Simulation summary

Crystal; Symmetry; System; Theory; Mean atomic volume [Å³ per atom]; expt.
LaCu2; P6/mmm; -; LDA; 19; volume = 20.76 Å³/atom (diffraction)
brucite MgH2O2; -; under 1.5 GPa pressure; r2SCAN+D3(BJ); 8; MgH2O2 (P-3m1) at ambient pressure: volume = 8.20 Å³/atom (diffraction)
CaCN2; R-3m, No. 166; -; PBEsol; 14; volume = 14.54 Å³/atom (diffraction)
Li2CN2; I4/mmm, No. 139; -; r²SCAN; 12; volume = 11.78 Å³/atom (diffraction)
TaSiC2; P-4m2, No. 115; -; r²SCAN; 12; -
GaAl3As4; P-4m2; -; PBEsol; 23; -
Ca3SbCl3; Pm-3m, No. 221; -; SCAN; 30; -
rutile GeO2; P42/mnm, No. 136; under 3 GPa pressure; PBE; 10; GeO2 (P42/mnm) at ambient pressure: volume = 9.26 Å³/atom (diffraction)
wurtzite SiC; -; -0.75% biaxial strain parallel to (10-10); PBEsol; 10; unstrained SiC (P63mc): volume = 10.34 Å³/atom (diffraction)
nitratine (NaNO3); R-3c, No. 167; -; LDA; 11; volume = 12.48 Å³/atom (293 K, diffraction)
face-centered cubic Zr; -; -; r²SCAN; 23; Zr (Im-3m): volume = 23.72 Å³/atom (diffraction)
cadmoselite (CdSe); -; -3% biaxial strain parallel to (0001); PET-OMat-S (machine-learned potential); 29; unstrained CdSe (P63mc): volume = 28.05 Å³/atom (diffraction)
CaF2; Fm-3m; +0.5% uniaxial strain along [001]; PBEsol+D3(BJ); 13; unstrained CaF2 (Fm-3m): volume = 13.59 Å³/atom (diffraction)
rocksalt CaS; -; +2% uniaxial strain parallel to [001]; MACE-MPA-0+D3(BJ) (machine-learned potential); 23; unstrained CaS (Fm-3m): volume = 23.03 Å³/atom (diffraction)
L21 TiCu2In; -; -; PBEsol; 15; volume = 15.05 Å³/atom (diffraction)
TiCd; P4/nmm; +1% biaxial strain in the (001) plane; PET-MAD-S 1.6 (machine-learned potential); 19; unstrained TiCd (P4/nmm): volume = 18.88 Å³/atom (diffraction)
WVC2 (tungsten vanadium carbide); P-4m2, No. 115; -; MACE-MPA-0 (machine-learned potential); 12; -
SrLi; Pm-3m; -; PBEsol+D3(BJ); 34; -
zincblende GaSb; -; +2.4% biaxial strain parallel to (001); PET-OMAD-S (machine-learned potential); 29; -
CaBe2P2; P-3m1; -; PBEsol; 16; -
P-Ti3AlC; -; -1.5% biaxial strain parallel to (001); r²SCAN; 14; -
Pt-Ga compound Pt2Ga3; P-3m1, No. 164; -; PBEsol; 16; volume = 15.95 Å³/atom (diffraction)
Zn2STe; R3m, No. 160; -0.5% uniaxial strain parallel to [0001]; LDA; 23; -
rock-salt CsF; Fm-3m; -3% biaxial strain in the (001) plane; PET-OMAD-S (machine-learned potential); 25; unstrained CsF (Fm-3m): volume = 27.11 Å³/atom (diffraction)
SrSnP; P4/nmm; -; MACE-MPA-0 (machine-learned potential); 29; -
Al2AsSb; P-4m2; -1.2% uniaxial strain along [001]; PET-OMat-S (machine-learned potential); 27; -
BaPb3Se4 (barium lead selenide); Pm-3m, No. 221; -; LDA; 29; -
inverse perovskite LiBaF3; -; +2% uniaxial strain parallel to [001]; PBEsol; 12; -
OsO2 (osmium oxide); P42/mnm, No. 136; under 7.5 GPa pressure; PET-OMAD-S (machine-learned potential); 10; OsO2 (P42/mnm) at ambient pressure: volume = 10.75 Å³/atom (diffraction)
Li3Sb (lithium antimonide); Fm-3m, No. 225; -; r²SCAN; 17; volume = 17.75 Å³/atom (diffraction)
YScGaN3; P3m1; -; PET-OMat-S+D3(BJ) (machine-learned potential); 12; -
galena (PbS); -; -; rSCAN; 27; volume = 25.98 Å³/atom (200 K, diffraction)